Simulation summary

Q: What does WC give for Mo₃Pd₂RuSi₃ (P3m1)?
A: The density of states within about 0.2 eV of the Fermi level is 0.535 states/eV per atom.

Task: estimate the DFT-PBEsol result for As₄Ga₃In₂Sb (R3m).
Answer: formation energy -0.17 eV per atom

Task: estimate the MACE-MPA-0+D3(BJ) (machine-learned potential) result for PtS₄Sn (P2/m) (biaxially strained by -0.75% in the (001) plane).
Answer: lowest optical phonon at the zone centre (negative if imaginary) 96.77 cm⁻¹

Task: estimate the MACE-MPA-0 (machine-learned potential) result for AgAu₆In₂Pd (P3m1).
Answer: volume 20.9 Å³ per atom

Q: What does r²SCAN+rVV10 give for C₂SiTi (P3m1) (biaxially strained by +1.5% in the (0001) plane)?
A: The volume is 11.8 Å³ per atom.

Q: What does PET-OMat-S (machine-learned potential) give for C₅GeSi₆ (Cm)?
A: The volume is 11.9 Å³ per atom.

Task: estimate the DFT-HSE06 result for HfO₈SnZr₂ (C222).
Answer: computed smallest direct gap 5.785 eV

Task: estimate the vdW-DF-cx result for L12 ScAl3 (Pm-3m).
Answer: bulk modulus 88 GPa
In experiments on ScAl3 (Pm-3m), the bulk modulus is 91.5 GPa (L12 ordered cubic, 298 K).

Q: What does Stillinger-Weber (force field) give for Cd₆S₂SeTe₃ (Cm) (biaxially strained by -1% in the (001) plane)?
A: The energy relative to the unstrained cell is 1.634 meV/atom and the mean in-plane stress, positive in tension is -0.898 GPa.

Q: What does DFT-PBE give for AsGaIn₂Sb₂ (Cm) (remark: without LO-TO splitting)?
A: The highest zone-center phonon frequency is 226 cm⁻¹.

Q: What does DFT-PBEsol give for Al₆TaTi (C2/m) ((001)-plane biaxial strain: +2%, cell clamped out of plane)?
A: The mean distance to the nearest neighbour is 2.725 Å, the shortest distance from Ti to its first shell of neighbours is 2.716 Å and the longest distance from Ti to its first shell of neighbours is 2.929 Å.

Q: What does WC give for Cd2SeTe (P-4m2)?
A: The volume is 30.9 Å³ per atom.

Q: What does PET-OMat-S+D3(BJ) (machine-learned potential) give for Al₆As₆GaSb (R3m) (biaxially strained by -1% in the (0001) plane)?
A: The volume is 23.3 Å³ per atom.

Q: What does DFT-r2SCAN give for HgIn5 (P-6m2)?
A: The formation energy is 0.02 eV per atom.

Q: What does MACE-MPA-0 (machine-learned potential) give for CrO₃Ti (R-3)?
A: The lowest optical phonon at the zone centre (negative if imaginary) is -112.5 cm⁻¹.

Task: estimate the Stillinger-Weber (force field) result for CdHgS₄Zn₂ (P3m1) (biaxially strained by -1.2% in the (0001) plane) (remark: without LO-TO splitting).
Answer: highest zone-center phonon frequency 454 cm⁻¹